Computed values

compound	symmetry	case	method	remark	result	experiment
calcite-type CO₃Zn	-	-	HSE06@PBE	-	calculated electronic band gap 5.8 eV	-
beta-Sn	I4₁/amd	(001)-plane biaxial strain: +2.4%	PBEsol	-	ρλ figure of merit for basal-plane transport 7.620 10⁻¹⁶ Ω m²; product of resistivity and electron mean free path along the c direction 9.016 10⁻¹⁶ Ω m²; average in-plane stress (tensile positive) 1.780 GPa	-
zinc-blende CdS	F-43m	-	PBEsol	-	longitudinal sound velocity v_l (polycrystalline) 4.193 km s⁻¹; isotropic aggregate V_S 1.893 km s⁻¹; θ_D^el 217.9 K	CdS (P63mc): longitudinal speed of sound = 4.5 km/s (single crystal, 300 K, piezoelectrically active mode), Debye temperature = 215 K (from elastic constants, low-temperature limit, T = 0); CdS (hexagonal, point group 6mm, P63mc): transverse speed of sound = 1800 m/s, or 1.8 km/s (single crystal, shear mode)
cubic YPt₂Sn intermetallic	Fm-3m	-	PBEsol	-	lowest zone-center optical phonon frequency (negative if imaginary) 42.24 cm-1	-
L12 Al₃Sc	Pm-3m	(111)-plane biaxial strain: +0.8%	PBEsol	-	mean density of states in a window of roughly ±0.2 eV centred on E_F 0.336 states/eV per atom; mean Fermi velocity ⟨v_F⟩ 7.022 10⁵ m/s; directionally averaged bare plasma frequency 5.717 eV; ab-plane unscreened plasma frequency 5.709 eV; unscreened plasma frequency along c 5.733 eV; directionally averaged resistivity–mean free path product 13.23 10⁻¹⁶ Ω m²	-
InAl3P4	P-4m2	-	PBEsol	doubtful	conduction-band effective mass 0.32 m0	-
ZrNbC2	Pmmn	2 + 2 superlattice	PBEsol	-	average volume per atom 12 Å³ per atom	-
tetragonal titanium molybdenum silicide (TiMoSi)	I4₁md	-	PBE	doubtful	mean density of states in a window of roughly ±0.2 eV centred on E_F 0.664 states/eV per atom	-
rock-salt SrTe	Fm-3m	-	PBEsol	-	incompressibility 36 GPa	bulk modulus = 40 GPa
Ruddlesden-Popper Ba₂O₄Sn	I4/mmm	uniaxially strained by +0.8% along [001]	PBEsol	doubtful	harmonic mean of the directional hole effective masses 1.723 m0	-
tetragonal C₂SiTi	P-4m2	(110)-plane biaxial strain: -2.4%	PBEsol on HSE06 bands with spin–orbit coupling	doubtful	directionally averaged hole mobility at 300 K 117.9 cm² V⁻¹ s⁻¹; component of the hole mobility tensor normal to the strained plane at 300 K 114.7 cm² V⁻¹ s⁻¹	-
indium phosphide (InP)	-	(001)-plane biaxial strain: -1%	GW (G0W0@PBE)	-	calculated electronic band gap 1.2 eV	unstrained InP (zincblende, F-43m): band gap = 1.34 eV (300 K, direct)
α-GeTe	R3m	-	r2SCAN	-	unit-cell edge length a 4.187 Å; c-axis length 11.03 Å; ρ_calc 5.957 g cm⁻³; mean nearest-neighbour (NN) spacing 2.814 Å; shortest Ge–neighbor distance in the first coordination shell 2.814 Å; first-shell Ge bond distance (max.) 3.292 Å	a = 4.16, c = 10.677 Å (powder XRD), density = 6.2 g/cm³ (rhombohedral, low-temperature, experimental density)
BeTe	F-43m	+1% uniaxial strain along [111], other dimensions held	PBE+D3(BJ)	-	harmonic mean of the directional hole effective masses 0.270 m0	-
fluorite-type SrCl2	Fm-3m	-	PBEsol	-	Poisson's ratio (Hill) 0.327; longitudinal sound velocity v_l (polycrystalline) 4.272 km s⁻¹; isotropic aggregate V_S 2.166 km s⁻¹; θ_D^el 239.2 K	Poisson's ratio = 0.327 (fluorite, single crystal, 298 K, isotropic Hill average from single-crystal elastic constants, Brillouin scattering), longitudinal speed of sound = 4.122 km/s (fluorite), transverse speed of sound = 2.168 km/s (fluorite, 300 K, isotropic Hill average from single-crystal constants, pulse ultrasonic elastic constants), Debye temperature = 235.7 K (fluorite, single crystal, 300 K, from elastic constants, isotropic Hill average from single-crystal elastic constants, ultrasonic pulse)
cubic ClH₃Li₄	Pm-3m	-	PBEsol	-	shear modulus (VRH average) 30.60 GPa; VRH-averaged elastic modulus E 71.10 GPa; highest Γ-point phonon frequency of the simulation cell 768.6 cm-1; Poisson's ratio (Hill) 0.162; longitudinal sound velocity v_l (polycrystalline) 7.863 km s⁻¹; isotropic aggregate V_S 4.995 km s⁻¹	-